DFT results

[r²SCAN] Hf₂CSi (P6₃/mmc): formation enthalpy = -0.87 eV/atom
[PBEsol] Ti3Ni3In2Ga (Amm2): cell volume per atom = 14.8 Å3/atom
[r2SCAN+rVV10] vanadium telluride (VTe₂) (R3m): ρ_calc = 6.508 g/cm3, ⟨d_NN⟩ = 2.709 Å, unit cell dimension a = 3.618 Å, unit-cell parameter c = 20.67 Å, ⟨d⟩ from the V site to its 6 NNs = 2.710 Å
[r²SCAN] CuAgZnTiS₄ (I4̄): calculated band gap E_g = 0.83 eV
[AM05] BaPt2Zn2 (I4/mmm): formation enthalpy = -0.55 eV/atom
[r2SCAN+D3(BJ)-ATM] intermetallic La₂Au₄Zn₃Cd (C222): cell volume per atom = 21.2 Å3/atom
[PBEsol] LiMgIrSn (F-43m): DOS within ~0.2 eV of E_F = 0.412 states/eV per atom, average Fermi velocity = 7.671 10⁵ m/s, shear modulus (VRH average) = 49.86 GPa, Young's modulus (Voigt–Reuss–Hill average) = 130.0 GPa, elastic modulus C11 = 142.2 GPa, elastic modulus C12 = 94.70 GPa
[WC] indium gallium phosphide (In₃GaP₄) (Pm): calculated minimum direct band gap = 0.551 eV; vs measured: In0.75Ga0.25P (P63mc): band gap = 1.6 eV (nanostructure, 10 K, photoluminescence assigned to band-to-band emission)
[r²SCAN] Sr₃Mg₃N₂Sb₂ (Fmmm) (remark: doubtful: the cell and its end members may not have kept one structure): E_mix (ref. Sr₃NSb and Mg₃NSb, both Pm3̄m) = 86.61 meV per atom
[PBEsol] Rb₂TeO₂F₄ (I4/m) (remark: doubtful): hole effective mass (harmonic mean over directions) = 6.488 mₑ
[HISS] tantalum tungsten molybdenum sulfide (TaWMo₂S₈) (P3m1), +0.5% biaxial strain in the (0001) plane: calculated band gap E_g = 0.00 eV
[LDA] In₂BiSbSe₄Te₂ (Cm) (remark: doubtful: it includes the strain energy of another functional's geometry): formation enthalpy = -0.34 eV/atom
[MN15-L] ilmenite-type ZnGeO₃ (R3̄): calculated minimum direct band gap = 3.551 eV
[PBEsol] intermetallic Mg₂LiAg (Fm3̄m): λ_e-ph = 0.250, electronic mean free path at T = 300 K = 20.90 nm
[PET-MAD-S 1.6+D3(BJ) (machine-learned potential)] In3GaSe3S (Cm), at 6 GPa (remark: without LO-TO splitting): highest phonon wavenumber at q = 0 (without LO–TO splitting) = 321 cm-1
[PBEsol] SrCaNI (P3̄m1), -1% biaxial strain in the (0001) plane (remark: without LO-TO splitting): highest phonon wavenumber at q = 0 (without LO–TO splitting) = 448 cm-1